DFT results

Stillinger-Weber (force field) predicts that Hg2SeS (space group P-4m2, tetragonal) (-3.6% biaxial strain parallel to (100), zero out-of-plane strain) has a minimum optical phonon frequency ω_min at the Γ point (imaginary modes negative) of 67.60 cm^-1.
PBE+D3 predicts that Pb3ZnS4 (space group R-3m, rhombohedral) (6 GPa) has an atomic volume of 22.1 Å³ per atom.
When CO2 (Pa-3) is measured, the volume is 14.82 Å³/atom (150 K, diffraction). PBEsol+U gives carbon dioxide (space group Fd-3m, cubic) an atomic volume of 10.4 Å³ per atom.
DFT-PBEsol gives YHfFe2Co2 (space group Imm2, orthorhombic) a N(E) within ~0.2 eV of E_F of 0.932 states/eV per atom, a spin polarization near the Fermi level of -38.02 % and a largest single-site spin moment (m_max) of 2.008 Bohr magnetons.
DFT-PBE predicts that YPt2InP (space group P4/nmm) has an E_form of -0.75 eV/atom.
DFT-PBE gives Hf5CN4 (space group R-3m, rhombohedral) (-0.8% isotropic strain within the (0001) plane) an a-axis lattice constant of 3.199 Å, a unit-cell parameter c of 39.71 Å, a crystallographic density D_x of 13.60 g/cc, a mean nearest-neighbour (NN) spacing of 2.260 Å, a minimum first-shell distance around Hf of 2.255 Å and a longest Hf–X distance (X = first-shell neighbor) of 2.312 Å.
DFT-PBE gives ZnCdSSe (space group Pm, monoclinic) (uniaxial [010] strain of -2%) an electron effective mass of 0.10 m_0.
In experiments on Ag2F (P-3m1), a = 2.995, c = 5.712 Å (CdI2 type) and the density is 8.57 g/cm³. DFT-PBE gives silver subfluoride (Ag2F) an a-axis lattice constant of 3.046 Å, a unit-cell parameter c of 5.790 Å, a crystallographic density D_x of 8.379 g/cc and a mean nearest-neighbour (NN) spacing of 2.505 Å.
GFN1-xTB (tight binding) predicts that a sheet of CuI has a hole effective mass (harmonic mean over directions) of 1.849 m_0.
DFT-PBEsol gives MgZnO2 (space group P4mm, tetragonal) (uniaxial [001] strain of -0.75%) a low-frequency dielectric constant of 15.9.
DFT-PBEsol predicts that Fe2Pt3Ni3 (space group P4mm) (-0.75% biaxial strain in the (001) plane) has an a-axis lattice constant of 3.717 Å, a unit-cell parameter c of 7.238 Å, a crystallographic density D_x of 14.49 g/cc, a mean nearest-neighbour (NN) spacing of 2.520 Å, a minimum first-shell distance around Pt of 2.551 Å and a longest Pt–X distance (X = first-shell neighbor) of 2.753 Å.
CHGNet 0.3.0 (machine-learned potential) gives Ba2ScNbO6 (space group P4/mmm, tetragonal) (P4/mmm chemical order, 67% hetero-pairs) a configurational energy (Fm-3m ordering taken as zero) of 16.00 meV per atom.